Calculated properties

## SrSnP (strontium tin phosphide), (100)-oriented film, thickness: approx. 9 Å, indexing: ordered cell, substitution: Ga for outermost Sn
r²SCAN results
remark: doubtful
density of electronic states g(E) within roughly 0.2 eV on either side of the Fermi level: 0.260 states/eV per atom

## MoFeP (Pnma), (010) surface, 7.3 Å film
MACE-MPA-0 (machine-learned potential) results
E$_{surf}$: 2.55 J m⁻²

## monoclinic Mo1 S2 Se2 W1 (Cm), 2D sheet, 1 monolayer
LDA results
E$_{vac}$ − E$_{VBM}$: 5.75 eV

## tetragonal Ge1 Ni1 Pt1 Si1 (P4mm)
MACE-MPA-0 (machine-learned potential) results
remark: without LO-TO splitting
ω$_{max}$(Γ): 278 cm^-1

## bcc niobium (111) surface, d$_{slab}$ = 6.7 Å
PBEsol results
density of electronic states g(E) within roughly 0.2 eV on either side of the Fermi level: 1.031 states/eV per atom

## delafossite CuInO2 (R-3m)
MACE-MPA-0+D3(BJ) (machine-learned potential) results
mean atomic volume: 14.0 Å^3/atom
observed: volume = 13.60 Å³/atom (diffraction)

## rhombohedral YIn$_{2}$AlO$_{6}$ (yttrium indium aluminum oxide) (R3), Ce$_{\mathrm{Y}}$, Ce doping level: 14.3%
PBEsol results
lattice constant a: 5.430 angstrom
c: 13.87 angstrom
mean dopant–neighbour distance over the 6 closest atoms: 2.373 angstrom
ΔV/V (per-atom volumes): 0.325 %

## cubic V-Zn compound VZn$_{3}$ (Pm-3m)
PBEsol results
density of electronic states g(E) within roughly 0.4 eV on either side of the Fermi level: 0.498 states/eV per atom